How well do first-principles methods describe HoAuPb (F-43m)?

### Volume
| source | value | notes |
|---|---|---|
| r2SCAN | 25.7 Å³/atom | calculated |
| PBEsol | 26.03 Å³/atom | calculated |
| vdW-DF3-opt2 | 25.69 Å³/atom | calculated |
| PET-OMat-S (machine-learned potential) | 26.44 Å³/atom | calculated |
| lab | 25.27 Å³/atom | diffraction |

### Lattice constant a
| source | value | notes |
|---|---|---|
| PBEsol | 6.785 Å | calculated |
| lab | 6.718 Å | MgAgAs type, X-ray powder diffraction |